Within AFQMC, GaAs (gallium monoarsenide) is found to have a volume per atom of 23 Å³/atom. In experiments on it, the volume is 22.59 Å³/atom (diffraction).

CsNaPdH2 (space group I4mm) was studied in r²SCAN+D3(BJ)-ATM (remark: without LO-TO splitting), where its highest phonon wavenumber at q = 0 (without LO–TO splitting) equals 1772 cm-1.

SnGe2Pb5 (space group R3m) was studied in MS2, where its electronic density of states near the Fermi level (within about 0.2 eV) equals 0.217 states/eV per atom.

Within r²SCAN+SOC, ScHf2Cu3 (space group P4/mmm) is found to have an electronic density of states near the Fermi level (within about 0.2 eV) of 1.159 states/eV per atom.